Calculated properties

With DFT-r2SCAN, we obtain for Li2BeGeS4 (space group I-42m) a formation enthalpy of -1.0 eV per atom.
With DFT-r2SCAN, we obtain for BaCaSn2Te2O12 (space group P-3) a r2SCAN-BTE phonon thermal conductivity at room temperature, maximised over all directions of 7.81 W/(m·K).
With r²SCAN, of the electrons alone, at long wavelengths, we obtain for Sn7Te3S10Cl8 (space group P1) an optical refractive index of 2.459 and a birefringence magnitude of 0.762.
With r²SCANh, of the electrons alone, at long wavelengths, we obtain for BiTa7O19 (space group P-6c2) a birefringence magnitude of 0.053 and an optical refractive index of 2.268.
With DFT-r2SCAN, we obtain for MgZr2N3 (space group C2/m) a smallest principal value of ħω_p of 4.76 eV, an intermediate-to-maximum principal plasma frequency ratio of 0.95, a solar absorptance of a flat surface of 51 %, a T_vis (daylight, 10 nm thick film) of 85 %, a localised surface plasmon Q factor (−ε_1/ε_2) for 633 nm light of 0.00 and a reflectivity R(λ = 633 nm) of 12 %.
With r²SCAN+DMFT at 600 K with no U on the anions, paramagnetic, at long wavelengths, we obtain for VO2 (space group P4/nmm) (double counting: following, bands: r2scan, kelvin: 600, wavelength: 633) a long-wavelength refractive index from DMFT of 2.47. In the lab, VO2 (P21/c) shows a refractive index of 2.59.
With DFT-r2SCAN, we obtain for Bi3S4Cl (space group C2/m) (remark: without LO-TO splitting) a maximum zone-center phonon frequency (no LO-TO splitting) of 295 cm^-1.
Calculations on SrCuPF (space group P4/mmm) with r²SCAN+rVV10 yield a net spin moment of 0.0 Bohr magnetons per atom.
Calculations on titanium tritelluride (10-1) (space group P21/m) with r²SCAN+rVV10 yield an E_vac − E_F of 4.6 eV.
With AMSET without the carriers' screening of phonons (r²SCAN's bands fitted to HSE06's, with spin-orbit coupling), we obtain for C (space group Immm) an electron mobility at n = 10¹⁹ cm⁻³ and 600 K (AMSET) of 22 cm2/V·s.
Calculations on Sc4As2Se3 (space group C2/m) (no spin) with DFT-r2SCAN yield a shear modulus of 46.8 GPa and an E of 114 GPa.
Calculations on Rb4Th2(P2Se6)3 (space group P-1) with r²SCAN+rVV10 yield a formation enthalpy of -0.9 eV per atom.
Calculations on BaCu2SnTe2Se2 (space group P3121) (NSP calculation) with r²SCAN+rVV10 yield a computed band gap of 0.5 eV.
Calculations on CuAuSc2S4 (space group Pmc21) with r²SCANh yield a computed band gap of 2.2 eV.
With DFT-HSE06, we obtain for CdGa2SiN4 (space group R-3) a computed band gap of 2.9 eV.
With DFT-r2SCAN, we obtain for CaSiN2 (space group Pbca) a crystallographic density D_x of 3.33 g/cm3, a decomposition energy (negative if stable) of 17 meV per atom and an atomisation energy per atom of 5.51 eV per atom.
Calculations on BaZn2O3 (space group Immm) with DFT-r2SCAN yield an electronic dielectric constant of 4.37, a frequency of the softest optical mode at the Brillouin-zone center of 91 cm^-1, a highest Γ-point phonon frequency including LO–TO splitting of 607 cm^-1 and an average frequency of the IR-active modes of 158 cm^-1.
With r²SCAN+U, we obtain for Cs4KBaNi6O12 (space group P-1) a crystallographic density D_x of 5.02 g/cm3.
Calculations on NbBi2 (space group I4/mcm) with r²SCAN+rVV10 yield a B_0 of 97 GPa.
Calculations on Cu6Sn5 (space group C2/c) with DFT-r2SCAN yield a cell volume per atom of 18 Å³/atom. In experiments on it, the volume is 17.78 Å³/atom (diffraction).
Calculations on Mg2Hf2Te4IBr3 (space group P3m1) with r²SCAN+rVV10 yield a cell volume per atom of 30 Å³/atom.
With r²SCAN+rVV10, we obtain for H2Se4O9 (space group P-1) a net spin moment of 0.0 Bohr magnetons per atom.
With Meep, on r²SCAN, we obtain for PaB12 (space group Fm-3m) an extinction ratio of the wire grid at 365 nm of 36.4 dB and a wire-grid transmittance T at λ = 365 nm of 65 %.
With DFT-r2SCAN, we obtain for Nb6PtPb (space group Pm-3) a cell volume per atom of 18 Å³/atom.
With DFT-HSE06, we obtain for ZnTaNbO6 (space group P1) (remark: without LO-TO splitting) a maximum zone-center phonon frequency (no LO-TO splitting) of 822 cm^-1.
With r²SCAN+U with the gap of HSE06, with independent particles, we obtain for Rh2WO6 (space group P42/mnm) a film k at 365 nm of 1.77 and a real part of the film's complex refractive index at 365 nm of 3.41.
Calculations on MgVN2 (space group P2/c) with DFT-r2SCAN yield a largest atom-resolved magnetic moment of 0.71 μ_B, a magnetization of 0.00 T and an energy of the lowest non-ferromagnetic order relative to the ferromagnetic state of -24 meV per magnetic atom.
With r²SCAN+U+rVV10, harmonic, we obtain for BeCo2O4 (space group Fd-3m) a r2SCAN+U frequency of the lowest zone-center optical mode (imaginary reported as negative) of 263 cm^-1, a r2SCAN+U maximum zone-center phonon frequency without the nonanalytic correction of 725 cm^-1, a min ω_ph(q) over cell-doubling q (r2SCAN+U, < 0 if imaginary) of 163 cm^-1, a r2SCAN+U most negative phonon frequency (0 if no imaginary modes) of 0 cm^-1, a phonon ω_max (r2SCAN+U) of 807 cm^-1 and an average vibrational frequency from r2SCAN with a Hubbard U correction of 514 cm^-1.
With derived from Boltzmann transport at a constant relaxation time (r²SCAN's bands fitted to HSE06's, with spin-orbit coupling), and from Boltzmann transport with scattering in proportion to the density of states (r²SCAN's bands fitted to HSE06's, with spin-orbit coupling), we obtain for tsumoite (bismuth monotelluride) a S (undoped, T = 300 K, consensus of the CRTA and DOS scattering models) of 20 μV K⁻¹.
With r²SCANh, we obtain for MoBO3 (space group R-3c) a computed direct gap E_g^dir of 3.08 eV, a crystallographic density D_x of 5.16 g/cm3 and a decomposition energy (negative if stable) of -20 meV per atom.
With DFT-HSE06, we obtain for ZrSn3O8 (space group Pmn21) a computed band gap of 3.1 eV.
Calculations on MgCd2ZnSb4 (space group Pc) with DFT-HSE06 yield a computed band gap of 0.7 eV.